Calculated properties

zinc-blende magnesium oxide
functional: DFT (LDA)
V/N: 11.6 Å3/atom
experiment: MgO (Fm-3m): volume = 9.34 Å³/atom (diffraction)